Computed values

We ran r2SCAN on MgGeO$_{3}$ (#12) and found that its ⟨d⟩ from the Ge site to its 4 NNs is 1.775 Å. When chalcopyrite CuInS$_{2}$ is calculated with PET-OMAD-S+D3(BJ) (machine-learned potential) (remark: without LO-TO splitting), the top zone-centre optical mode is 332 cm-1. In the lab, CuInS2 (I-42d) shows a highest zone-centre phonon of 328 cm⁻¹ (infrared spectroscopy). We ran HSE06 on Ba$_{2}$CaWO$_{6}$ (#12) and found that its volume per atom is 14.8 Å³/atom. Experimentally, Ba2CaWO6 (I4/m) has a volume of 14.76 Å³/atom (diffraction). We ran r2SCAN on RbInMo$_{2}$O$_{8}$ (#164) and found that its formation energy from the elements is -2.14 eV atom⁻¹. When ordered GaP$_{0.25}$As$_{0.5}$Sb$_{0.25}$ (#82) is calculated with optB88-vdW (remark: doubtful: it includes the strain energy of another functional's geometry), the formation energy from the elements is -0.28 eV atom⁻¹. When Pb4SSe2Te (P4/mmm) is calculated with r2SCAN, the calculated energy band gap is 0.39 eV. When NaInS$_{2}$ (#164) is calculated with PBEsol, the low-frequency dielectric constant is 14.0. We ran HSE06+D3(BJ) on Au$_{2}$H$_{2}$SeS (#8) and found that its volume per atom is 18.5 Å³/atom. We ran PBEsol on ordered HfTa$_{0.5}$Nb$_{0.5}$Si$_{0.5}$Ge$_{0.5}$ (#15) (remark: doubtful: it relaxed to a cell whose proportions differ from the given one's by over 8%) and found that its volume per atom is 17.6 Å³/atom. When AlAs (#136) (-2.4% [110] uniaxial strain) is calculated with PBEsol, the volume per atom is 23.9 Å³/atom. Experiment gives unstrained AlAs (F-43m) a volume of 22.67 Å³/atom (diffraction). We ran LDA on SnSb$_{4}$Te$_{7}$ (#164) and found that its volume per atom is 31.1 Å³/atom. When ordered Ba$_{0.5}$Sr$_{1.5}$CoPdN (#69) ((010) biaxial strain, ε = -0.5%) is calculated with r2SCAN, the lattice constant a is 6.940 Å, the b lattice parameter is 10.83 Å, the unit cell dimension c is 11.01 Å, the mass per unit volume is 6.088 g/cc, the average nearest-neighbor distance ⟨d$_{NN}$⟩ is 2.430 Å and the shortest Ba nearest-neighbour distance is 2.817 Å. We ran HSE06 on Na$_{2}$RuZnC$_{6}$N$_{6}$ (#225) and found that its formation energy from the elements is -0.05 eV atom⁻¹. When RuRhP (#216) is calculated with r2SCAN, the formation energy from the elements is -0.60 eV atom⁻¹. We ran OFR2 on cubic BaNbO$_{3}$ and found that its N(E) within ~0.2 eV of E$_{F}$ is 0.250 states/eV per atom. When W$_{2}$MoRu (#225) is calculated with vdW-DF3-opt1, the N(E) within ~0.2 eV of E$_{F}$ is 1.112 states/eV per atom and the average v$_{F}$ is 3.864 10⁵ m/s. When Ge4S3Te (C2/m) is calculated with r2SCAN, the mass per unit volume is 4.953 g/cc, the average nearest-neighbor distance ⟨d$_{NN}$⟩ is 2.641 Å, the lattice constant a is 13.18 Å, the b lattice parameter is 3.922 Å, the unit cell dimension c is 6.744 Å and the β (conventional cell) is 98.48 degrees. When ordered Rb$_{0.5}$K$_{0.5}$Se$_{0.5}$S$_{0.5}$ (#156) is calculated with PBEsol, the G$_{VRH}$ is 9.38 GPa, the VRH Young's modulus is 23.73 GPa, the C$_{11}$ is 35.28 GPa, the C$_{12}$ is 18.10 GPa and the C$_{13}$ is 7.77 GPa. We ran r2SCAN on ZnInGe (#129) and found that its volume per atom is 20.4 Å³/atom. When Y$_{3}$Hg$_{2}$Ga (#123) is calculated with r2SCAN, the mass per unit volume is 8.313 g/cc, the average nearest-neighbor distance ⟨d$_{NN}$⟩ is 3.154 Å, the lattice constant a is 3.642 Å, the unit cell dimension c is 11.11 Å and the ⟨d⟩ from the Hg site to its 8 NNs is 3.200 Å. We ran r2SCAN on ordered Ge$_{0.4}$Si$_{0.6}$ (#74) and found that its calculated energy band gap is 0.59 eV. We ran PBEsol on La$_{2}$CaAl (#123) (remark: doubtful: it relaxed to a cell whose proportions differ from the given one's by over 8%) and found that its formation energy from the elements is -0.11 eV atom⁻¹. When Ga$_{4}$NPAs$_{2}$ (#38) is calculated with r2SCAN (remark: without LO-TO splitting), the top zone-centre optical mode is 485 cm-1. When ScNbO4 (I41/a) (on the lattice of LuNbO4) is calculated with mBEEF, the calculated smallest direct gap is 3.954 eV. Experiment gives unstrained ScNbO4 (monoclinic wolframite-type, P2/c) a band gap of 4.8 eV (powder, UV-vis diffuse reflectance). We ran PET-OMat-S (machine-learned potential) on Y3Sb2Te (P-3m1) and found that its volume per atom is 29.8 Å³/atom. When WTi$_{2}$SiC$_{4}$ (#156) is calculated with r²SCAN+rVV10, the N(E) within ~0.2 eV of E$_{F}$ is 0.300 states/eV per atom. When Ga$_{3}$BN$_{2}$P$_{2}$ (#6) is calculated with optB86b-vdW, the calculated energy band gap is 0.00 eV. When Cr2S3Se (P3m1) is calculated with r²SCAN+D3(BJ), the volume per atom is 16.9 Å³/atom. When SnO2 (P6322) is calculated with PBEsol, the highest Gamma-point phonon wavenumber of the calculated cell is 930.3 cm-1. When Hf2TaAl (P4/mmm) is calculated with PBEsol, the volume per atom is 18.8 Å³/atom. We ran optPBE-vdW on Au$_{4}$AgSn$_{3}$ (#25) and found that its N(E) within ~0.2 eV of E$_{F}$ is 0.383 states/eV per atom. We ran r2SCAN on Ba2Au (P-3m1) (+3% shear strain between [11-20] and [0001]) and found that its average nearest-neighbor distance ⟨d$_{NN}$⟩ is 3.262 Å, its shortest Au nearest-neighbour distance is 3.262 Å and its longest Au–X distance (X = first-shell neighbor) is 3.276 Å.